TiGe (Cmcm) was studied in DFT-PBEsol, where its volume equals 16 Å³/atom. AlSe (R3m) was studied in MACE-MPA-0+D3(BJ) (machine-learned potential), where its volume equals 25 Å³/atom. Within HSEsol, LaRu (P6$_3$/mmc) is found to have a volume of 25 Å³/atom. Within PET-OMat-S+D3(BJ) (machine-learned potential), KLiSe (P4/nmm) is found to have a volume of 23 Å³/atom. In experiments on it, the volume is 24.62 Å³/atom (diffraction).